DFT results

Crystal & Symmetry & Case & Method & Remark & Result & experiment \\
\hline
CuGaSiO₄ & I2₁2₁2₁ & external pressure of 3 GPa & B3LYP & - & theoretical energy gap 2.53 eV & - \\
KSn3P3 & Pnma & -2.4% uniaxial strain along [010] & GGA-PBE & - & mean atomic volume 29.3 A^3/atom & - \\
IrO₂ & P4₂/mnm & -1.5% (001) biaxial strain & vdW-DF-C09 & - & mean atomic volume 10.4 A^3/atom & unstrained IrO2 (P42/mnm): volume = 10.68 Å³/atom (diffraction) \\
RuCoPtSi₆ & Imm2 & +0.75% (100) biaxial strain & GGA-PBE & - & first-shell Co bond distance (max.) 2.337 Å; εzz (z normal to the (100) plane) -0.615 % & - \\
CdZn₅O₆ & Cm & +0.8% (100) biaxial strain & PET-MAD-S 1.6 (machine-learned potential) & - & mean atomic volume 12.5 A^3/atom & - \\
Bi3As3Te4Se2 & P3m1 & - & MACE-MPA-0 (machine-learned potential) & doubtful: it includes the strain energy of another functional's geometry & heat of formation -0.07 eV atom⁻¹ & - \\
GeCSi₁₀ & Cm & - & r²SCAN & without LO-TO splitting & highest Γ-point phonon frequency 683 1/cm & - \\
BiSb₃Te₆ & R3m & - & MACE-MPA-0+D3(BJ) (machine-learned potential) & - & mean atomic volume 32.1 A^3/atom & - \\
TaNbC₂ & Pmm2 & in the TaNbN₂ lattice & SCAN & - & density of states within about 0.2 eV of the Fermi energy 0.668 states/eV per atom; average electron speed at the Fermi level 4.257 10⁵ m/s & - \\
hexagonal Mg₂Ni & - & external pressure of 15 GPa & SevenNet-0 (machine-learned potential) & - & mean atomic volume 14.8 A^3/atom & Mg2Ni (P6222) at ambient pressure: volume = 17.25 Å³/atom (diffraction) \\
CdZnW₂O₈ & P2 & - & PET-MAD-S 1.6 (machine-learned potential) & - & mean atomic volume 11.7 A^3/atom & - \\
W3Mo4 & Fmmm & -1.6% biaxial strain in the (001) plane & EAM (force field) & - & mean atomic volume 15.5 A^3/atom & - \\
CdHgCl2Br2 & P21/m & - & PET-OMat-S+D3(BJ) (machine-learned potential) & - & heat of formation -0.99 eV atom⁻¹ & - \\
Cd₃MgS₂Se₂ & Cmm2 & - & PET-OMat-S (machine-learned potential) & - & heat of formation -0.80 eV atom⁻¹ & - \\
InHF₂ & P4/mmm & +3% (001) biaxial strain & GW (G0W0 from PBE) & - & theoretical energy gap 2.80 eV & - \\
RuIrGeSi & Pmn2₁ & - & AM05 & - & density of states within about 0.2 eV of the Fermi energy 0.321 states/eV per atom & - \\
Ba2Ti2N3F3 & Cm & +0.8% biaxial strain in the (010) plane & GGA-PBE & - & lattice parameter a 5.849 Å; length of lattice vector b 5.795 Å; cell parameter along the c axis 9.037 Å; D_calc 5.090 g/cm^3; mean nearest-neighbor separation 2.113 Å; minimum first-shell distance around F 2.075 Å & - \\
Ta₂O₅ & Cmmm & +2.25% (001) biaxial strain & revPBE & - & strain energy 22.36 meV per atom; average in-plane normal stress (+ tensile, − compressive) 10.52 GPa & - \\
NbW₃S₈ & - & two-dimensional crystal, uniaxial strain of +2.4% parallel to the shortest primitive vector & PET-MAD-S 1.6 (machine-learned potential) & - & strain energy 6.632 meV per atom; 2D uniaxial stress σ (positive in tension) 2.746 N/m & - \\
ZnAl₆SnN₈ & Pm & - & SevenNet-l3i5 (machine-learned potential) & - & modulus of rigidity (Hill average) 95.36 GPa; Hill-averaged Young's modulus 242.7 GPa; polycrystalline Poisson's ratio ν (Hill average) 0.273; polycrystalline longitudinal elastic wave velocity vl 8.560 km s⁻¹; aggregate shear-wave velocity VS 4.785 km s⁻¹; Debye temperature from elastic constants 704.4 K & - \\
InBAsP & Pmm2 & - & TPSS & - & mean atomic volume 19.1 A^3/atom & - \\
PbSnCSe & R3m & - & rev-vdW-DF2 & - & lattice parameter a 3.700 Å; cell parameter along the c axis 26.20 Å; D_calc 6.686 g/cm^3; mean nearest-neighbor separation 2.465 Å & - \\
MgTe & P6₃/mmc & external pressure of 8 GPa & r²SCAN & - & theoretical energy gap 1.26 eV & MgTe (F-43m) at ambient pressure: band gap = 3.5 eV (quoted in the Experimental column of Table 1) \\
HfMoN₂ & P4/mmm & - & GGA-PBE & - & D_calc 11.47 g/cm^3; mean nearest-neighbor separation 2.214 Å; lattice parameter a 3.131 Å; cell parameter along the c axis 4.465 Å; average Hf-site bond length (6 nearest neighbors) 2.220 Å & - \\